Computed values

DFT (PBEsol) predicts that Sb_Ge× (site 2 of 2) in Ge₂Sb₂Te₅ (Cm, no. 8) (cell size N_atoms = 36) has a mean outward shift of the defect site's first shell of neighbours of 0.078 Å and a largest shift of a host atom of 0.164 Å.
DFT (PBEsol) gives the AgScS₂(112̄0) surface (R3m, no. 160) (slab thickness = 5.5 Å) an electron affinity of 4.09 eV.
In experiments on NbC (Fm-3m), the mean surface energy is 2.35 J/m². PET-OMat-S (machine-learned potential) gives the rock salt NbC(001) surface (slab thickness = 11.1 Å) a surface energy of 1.11 J/m2.
DFT (PBE) predicts that N substituting for C in a sheet of C (under +1.5% of biaxial strain in its plane, 12.5% N) (remark: doubtful) has a work function of 3.51 eV.
DFT (PBE) predicts that TaGaSr₂O₆ (I4/m, no. 87) has a calculated smallest direct gap of 4.120 eV.
DFT-LDA predicts that the MgSiO₃ ilmenite(101̄1) surface (slab thickness = 7.8 Å) has a mean distance to the nearest neighbour of 1.757 Å, a distance between the film's outermost nuclei of 7.326 Å and a shortest distance between two atoms of 1.616 Å.
r2SCAN+D3(BJ) gives a two-dimensional (2D) nanosheet of La₂GeBr₂ (R3̄m, no. 166) (2 monolayers) an ionization energy of 4.88 eV.
MACE-MPA-0 (machine-learned potential) gives V_O× in CuLiO (Cmme, no. 67) (supercell size: 24 atoms, reference: pure elements) a formation energy of 4.39 eV.
Measurements on Co (hcp, P63/mmc) find a work function of 5.1 eV ((0001) face, 300 K, photoemission). DFT (PBEsol) gives the (0001) surface of dhcp Co (P63/mmc) (13.9 Å film) a work function of 5.13 eV.
Experimentally, Sn (Fd-3m) has a volume of 34.19 Å³/atom (diffraction). PET-OMAD-S (machine-learned potential) predicts that gray tin (Sn) has a volume of 34.8 Å³/atom.
PET-OMAD-S+D3(BJ) (machine-learned potential) gives a two-dimensional (2D) nanosheet of W₃S₅Se (Cm, no. 8) (layer count 1) a formation energy of -0.79 eV/atom.
DFT (PBEsol) predicts that In₂AuCo (Cmmm, no. 65) has a volume of 19.7 Å³/atom.
DFT (PBE) predicts that Cl substituting for S (next to 1 Sn and 2 Ti) in a sheet of TiSnS4 (under -3% of biaxial strain in its plane, 1 in 24) has a lattice constant a of 3.446 Å, a lattice constant b of 6.117 Å, a height between the outermost atoms of 3.024 Å, a mean distance from the doped site to its 3 nearest neighbours of 2.669 Å and a change in area per atom of 0.000 %.
PW91 gives Ge_Te× in rhombohedral GeTe (-1.6% biaxial (0001) strain, 32-atom supercell, Te-rich conditions) (remark: doubtful: it includes the strain energy of another functional's geometry) a formation energy of 1.01 eV.
optB88-vdW predicts that W_Zr in rock salt ZrN (1 in every 16 substituted) (remark: doubtful) has a density of states within about 0.4 eV of the Fermi level of 0.326 states/eV per atom.
DFT (PBE) gives PtCoSi₂ (P2₁, no. 4) a density of states within about 0.2 eV of the Fermi level of 0.404 states/eV per atom.
PBEsol+D3(BJ) predicts that a two-dimensional (2D) nanosheet of CdCl₂ (R3̄m, no. 166) (2 monolayers) has an ionization energy of 7.93 eV.
DFT (PBEsol) gives Ga₃In₂AsN₄ (P1, no. 1) a longitudinal speed of sound in a polycrystal of 5.832 km/s, a transverse speed of sound in a polycrystal of 3.160 km/s and an elastic Debye temperature of 428.2 K.
DFT (PBE) gives MgCdSTe (P3m1) a volume of 29.8 Å³/atom.
revPBE gives the (100) surface of HfO2 (P42/nmc) (5.3 Å film) an ionization energy of 4.31 eV.
PET-OMat-S (machine-learned potential) predicts that GaInSc₂Mg₂C₄ (I4̄2m, no. 121) (remark: doubtful: the cell and its end members may not have kept one structure) has an energy of mixing from MgScInC2 and MgScGaC2 in the P-4m2 structure of 5.366 meV/atom.
DFT (PBEsol) predicts that a two-dimensional (2D) nanosheet of WMo₃S₄Te₄ (remark: doubtful: it includes the strain energy of another functional's geometry) has a formation energy of -0.49 eV/atom.
DFT (PBEsol) gives Ge substituting for Si (site 1 of 3) in HfTi3Si8 (C222) (1 in 16) a density of states within about 0.4 eV of the Fermi level of 0.342 states/eV per atom.
PET-OMat-S (machine-learned potential) gives InAl4Sb5 (R3m) a volume of 31.4 Å³/atom.
PBE+D3(BJ) predicts that Bi₂Sb₂Te₃Se₃ (Pm, no. 6) has a volume of 30.0 Å³/atom.
r2SCAN+rVV10 gives Ge_Bi× (site 1 of 2) in GeBi₄Te₇ (P3̄m1, no. 164) (cell size N_atoms = 36) a mean outward shift of the defect site's first shell of neighbours of -0.120 Å and a largest shift of a host atom of 0.181 Å.
PBE+D3(BJ) predicts that WMoO4 (Cm) has a lowest optical phonon at the zone centre (negative if imaginary) of 192.3 cm⁻¹.
DFT (PBEsol) predicts that Nb₂TaN₃ (Amm2, no. 38) has a lattice constant a of 2.861 Å, a lattice constant b of 2.930 Å, a lattice constant c of 15.23 Å, a density of 10.63 g/cm³, a mean distance to the nearest neighbour of 2.208 Å and a shortest distance between two atoms of 2.198 Å.
r2SCAN meta-GGA predicts that the SnGe₃(001) surface (C2/m, no. 12) (hydrogen-terminated film, 14.3 Å thick) has an ionization energy of 4.21 eV.
revTPSS gives MnVInB2 (C2/m) a density of states within about 0.4 eV of the Fermi level of 0.607 states/eV per atom, a spin polarisation near the Fermi level of 4.83 % and a largest spin moment on one atom of 0.462 μB.
When HfSiO4 (hafnon (zircon structure), I41/amd) is measured, the formation enthalpy is -2050.6 kJ/mol, or -3.5422 eV/atom (298 K, drop solution calorimetry). DFT (PBE) gives HfSiO₄ (P6₃mc, no. 186) a formation energy of -3.04 eV/atom.
In the lab, ZrGeO4 (I41/a) shows a volume of 10.41 Å³/atom (diffraction). PET-OMAD-S (machine-learned potential) predicts that ZrGeO4 (I41/a) has a volume of 10.4 Å³/atom.